DFT results

* Br8 Mn1 Na2 Sr1 in P2/m, #10: hybrid DFT (HSE06) calculated smallest direct gap 0.80 eV
* N2 O1 Sr1 Ta1 in C2/m, #12: r2SCAN shifted to the HSE06 gap direct-transition absorption onset at α = 1 × 10⁴ cm⁻¹ 3.17 eV, calculated optical absorption onset relative to E$_{g}$ 0.20 eV, direct-transition absorption onset at α = 10 × 10⁴ cm⁻¹ 3.27 eV, direct optical absorption coefficient α at λ = 589 nm 0.00 per μm, ideal solar cell efficiency for a 0.5 μm thick absorber with direct absorption only 2.8 %
* Al1 Ge6 Pr2 in C2/m, #12: DFT (r2SCAN) mean Bader effective charge Q$_{B}$ of Pr 1.45 e, mean Bader effective charge Q$_{B}$ of Al 1.61 e, mean Bader effective charge Q$_{B}$ of Ge -0.75 e
* Ru1 Sc3 Zn2 in P4/mmm, #123: DFT (r2SCAN) 3d-projected electron count per Sc site in the occupied bands 2.0, Sc 3d-band center vs. E$_{F}$ (occupied states) -1.70 eV, 4d-projected electron count per Ru site in the occupied bands 7.5, Ru 4d-band center vs. E$_{F}$ (occupied states) -2.02 eV, 3d-projected electron count per Zn site in the occupied bands 9.9, Zn 3d-band center vs. E$_{F}$ (occupied states) -7.22 eV
* Zr3CoGa3 in C2/m: DFT (r2SCAN) shear modulus μ 72.4 GPa, elastic modulus 181 GPa, Poisson ratio 0.25, crystal density 7.18 g/cm3, inverse volume compressibility 122 GPa, universal anisotropy factor A$_{U}$ 0.40
* Al1 Fe1 Ir2 in Fm$\bar{3}$m, #225: DFT (r2SCAN) CIELAB lightness L* 78, a* coordinate in CIELAB color space -2, b* value -2, chroma (C*$_{ab}$) 3
* β-In(IO$_{3}$)$_{3}$: r2SCAN+rVV10 2p-projected electron count per O site in the occupied bands 4.9, centre of gravity of the occupied O 2p states with respect to the top of the valence band -2.07 eV
* B3 C2 Y2 in Cmmm, #65: DFT (r2SCAN) mean ε2 over 800–2500 nm (interband only, no Drude term) 9.5
* Ir1 Mn2 Rh9 in P4/mmm, #123: DFT (r2SCAN) distance between the nearest manganese and rhodium atoms 2.68 Å, distance between the nearest rhodium and iridium atoms 2.68 Å, distance between nearest rhodium atoms 2.68 Å
* Al3 N1 Zr5 in P6$_{3}$/mcm, #193: DFT (r2SCAN) average Bader volume per Zr atom 16.5 Å³, average Bader volume per Al atom 23.6 Å³, average Bader volume per N atom 12.2 Å³
* Sr3Pt7In2 in R-3m: DFT (r2SCAN) density of states at the Fermi energy 0.47 per eV per atom
* Br6 Ir1 Pb1 in C2/m, #12: r2SCAN+rVV10 Pb 6s projected DOS at the Fermi level (states/eV per Pb atom) 0.27, Pb 6p projected DOS at the Fermi level (states/eV per Pb atom) 0.028, Ir 5d projected DOS at the Fermi level (states/eV per Ir atom) 1.39, Br 4p projected DOS at the Fermi level (states/eV per Br atom) 0.40
* Co2 Pd1 Pt3 in P4/mmm, #123: DFT (r2SCAN) 3d-projected electron count per Co site in the occupied bands 7.6, Co 3d-band center vs. E$_{F}$ (occupied states) -2.79 eV, 4d-projected electron count per Pd site in the occupied bands 9.3, Pd 4d-band center vs. E$_{F}$ (occupied states) -2.67 eV, 5d-projected electron count per Pt site in the occupied bands 9.0, Pt 5d-band center vs. E$_{F}$ (occupied states) -3.57 eV
* 8H-ZnS in P63mc: DFT (r2SCAN) shear modulus μ 35.7 GPa, elastic modulus 93.0 GPa, Poisson ratio 0.30, crystal density 4.13 g/cm3, inverse volume compressibility 78.4 GPa, universal anisotropy factor A$_{U}$ 0.17 [measured: ZnS (F-43m): shear modulus = 30.9 GPa (isotropic average of measured elastic constants), Young's modulus = 74.5 GPa (Cleartran); ZnS (sphalerite, F-43m): Poisson's ratio = 0.29 (CVD material), bulk modulus = 75.2 GPa (adiabatic); ZnS (wurtzite, P63mc): density = 4.11 g/cm³ (300 K)]
* Ce1 F8 K3 in Pm$\bar{3}$m, #221: DFT (r2SCAN) ε$_{2}$ at 0.5 eV excluding the intraband (Drude) term 2.2, ε$_{2}$ at 0.75 eV excluding the intraband (Drude) term 1.2, ε$_{2}$ at 1 eV excluding the intraband (Drude) term 0.18, ε$_{2}$ at 1.25 eV excluding the intraband (Drude) term 0.15, ε$_{2}$ at 1.5 eV excluding the intraband (Drude) term 0.08, ε$_{2}$ at 2 eV excluding the intraband (Drude) term 0.35
* Br2 Cl2 In2 Sn1 in C2/m, #12, 119Sn Mössbauer spectrum: r2SCAN+rVV10 Sn isomer shift δ (vs. CaSnO$_{3}$ or SnO$_{2}$) 4.27 mm/s, nuclear quadrupole splitting of Sn -0.30 mm/s, electric field gradient V$_{zz}$ at Sn 3.35 ×10²¹ V/m², asymmetry parameter of the electric field gradient at Sn 0.73
* Cu5 Pd2 Pt2 in P$\bar{1}$, #2: DFT (r2SCAN) Pd 4d projected DOS at the Fermi level (states/eV per Pd atom) 0.51, Pt 5d projected DOS at the Fermi level (states/eV per Pt atom) 0.50, Cu 3d projected DOS at the Fermi level (states/eV per Cu atom) 0.15
* BaCe2ZnS5 in I4/mcm: DFT (r2SCAN) average Bader volume per Ba atom 26.3 Å³, average Bader volume per Ce atom 19.6 Å³, average Bader volume per Zn atom 12.4 Å³, average Bader volume per S atom 27.3 Å³
* C$_{3}$H$_{9}$F$_{5}$OSiTe in P2$_{1}$/c, #14: r2SCAN+rVV10 1s-projected electron count per H site in the occupied bands 0.8, centre of gravity of the occupied H 1s states with respect to the top of the valence band -4.63 eV, 3p-projected electron count per Si site in the occupied bands 1.6, centre of gravity of the occupied Si 3p states with respect to the top of the valence band -3.70 eV, 2p-projected electron count per C site in the occupied bands 3.7, centre of gravity of the occupied C 2p states with respect to the top of the valence band -2.19 eV
* Ag9 Au2 Cu1 in P$\bar{1}$, #2: DFT (r2SCAN) average Bader volume per Cu atom 13.3 Å³, average Bader volume per Ag atom 16.7 Å³, average Bader volume per Au atom 19.3 Å³
* Ag3 Br7 Pu1 in Cm, #8: hybrid DFT (HSE06) calculated VBM–CBM gap 1.11 eV
* Hf2 Zn3 in Cmcm, #63: DFT (r2SCAN) ρλ along the worst axis 37.7 ×10⁻¹⁶ Ω m²
* Pd8Cu2Ge in C2/m: DFT (r2SCAN) reflectivity at 450 nm 57 %, reflectivity at 550 nm 62 %, reflectivity at 633 nm 65 %, reflectivity at 650 nm 66 %
* Hg1 Lu1 Rb1 S3 in Cmcm, #63: hybrid DFT (HSE06) calculated VBM–CBM gap 2.95 eV
* Y3PtAl5 in P-62m: DFT (r2SCAN) calculated VBM–CBM gap 0.00 eV
* CaGaAl in Pnma: DFT (r2SCAN) 4s-projected electron count per Ga site in the occupied bands 1.2, Ga 4s-band center vs. E$_{F}$ (occupied states) -6.89 eV, 4p-projected electron count per Ga site in the occupied bands 2.8, Ga 4p-band center vs. E$_{F}$ (occupied states) -2.76 eV, 3p-projected electron count per Al site in the occupied bands 2.3, Al 3p-band center vs. E$_{F}$ (occupied states) -3.26 eV
* Cd1 F10 Pb4 in R$\bar{3}$m, #166: DFT (r2SCAN) electron DOS effective mass 1.7 m_0, 300 K effective density of conduction-band states N$_{C}$ 5.7e+19 cm^-3, splitting between the lowest and second-lowest conduction bands 1.16 eV, hole effective mass 6.7 m_0, hole density-of-states effective mass 18 m_0, effective density of states at the valence band edge at 300 K 1.9e+21 cm^-3
* Ac4 Al1 Te3 in Pm$\bar{3}$m, #221: r2SCAN+rVV10 average Bader volume per Al atom 44.1 Å³, average Bader volume per Ac atom 29.9 Å³, average Bader volume per Te atom 45.0 Å³
* Ca2Ir4Ga3Ge in P-4m2: DFT (r2SCAN) V/N 18.2 Å3/atom
* K2ThCl8 in C2/m: r2SCAN+rVV10 V/N 33.6 Å3/atom
* CsNa2Cl3·2H2O in C2/c: r2SCAN shifted to the HSE06 gap direct-transition absorption onset at α = 1 × 10⁴ cm⁻¹ 6.50 eV, calculated optical absorption onset relative to E$_{g}$ 0.20 eV, direct-transition absorption onset at α = 10 × 10⁴ cm⁻¹ 7.34 eV, direct optical absorption coefficient α at λ = 589 nm 0.00 per μm, ideal solar cell efficiency for a 0.5 μm thick absorber with direct absorption only 0.0 %
* SrCdP4O12 in P21/c: r2SCAN+SOC spin-splitting energy ΔE (VB) 0.00 meV, linear-in-k valence-band spin-splitting parameter 0.00 eV Å, SOC-induced conduction-band spin splitting 0.00 meV, linear spin-splitting coefficient of the conduction band 0.00 eV Å